Calculations on NaAgF4 (space group I4/mcm) with DFT-r2SCAN yield a mean atomic volume of 13.1 Å^3/atom. In experiments on it, the volume is 13.50 Å³/atom (diffraction).
With DFT-r2SCAN, we obtain for the (20-21) surface of Nb2FeAl3 (space group P63/mmc) an E_surf of 2.13 J m⁻².
With DFT-HSE06, we obtain for cubic KMgCl3 a theoretical electronic band gap of 5.93 eV.
Calculations on ordered Ta0.5Nb0.5Tc (space group Fm-3m) with DFT-r2SCAN yield a bulk elastic modulus of 262 GPa.
Calculations on Mg2Ge3O8 (space group C2/m) with the RPA on the bulk modulus (on r2SCAN's orbitals) yield a bulk modulus K calculated within the RPA of 164 GPa.
With DFT-r2SCAN, we obtain for CaLaAlO4 (space group I4mm) a formation energy per atom of -3.47 eV/atom.
Calculations on FeSiB (space group Cmcm) (double counting: fixed, bands: r2scan, kelvin: 600) with r2SCAN+DMFT at 600 K with a fixed double counting, paramagnetic yield a gap in the paramagnetic DMFT spectral function of 0.0 eV.
With DFT-r2SCAN, we obtain for ZrRh3Ge2 (space group P21/m) a bulk elastic modulus of 194 GPa.
Calculations on Li2Mn3O7 (space group P-1) with r2SCAN+U yield a formation energy per atom of -2.02 eV/atom.
Calculations on AuScS2 (space group R-3m) with DFT-r2SCAN yield a formation energy per atom of -1.39 eV/atom.
Calculations on MgBeSi2Sb4 (space group I-4) with DFT-HSE06 yield a theoretical smallest direct gap of 1.39 eV.
Calculations on MnNi3Ge2 (space group P21/m) with DFT-r2SCAN yield a mass per unit volume of 8.29 g/cm3, a decomposition energy (negative if stable) of 28 meV per atom, an atomization energy per atom of 4.43 eV/atom and a Fermi-level density of states of 0.51 per eV per atom.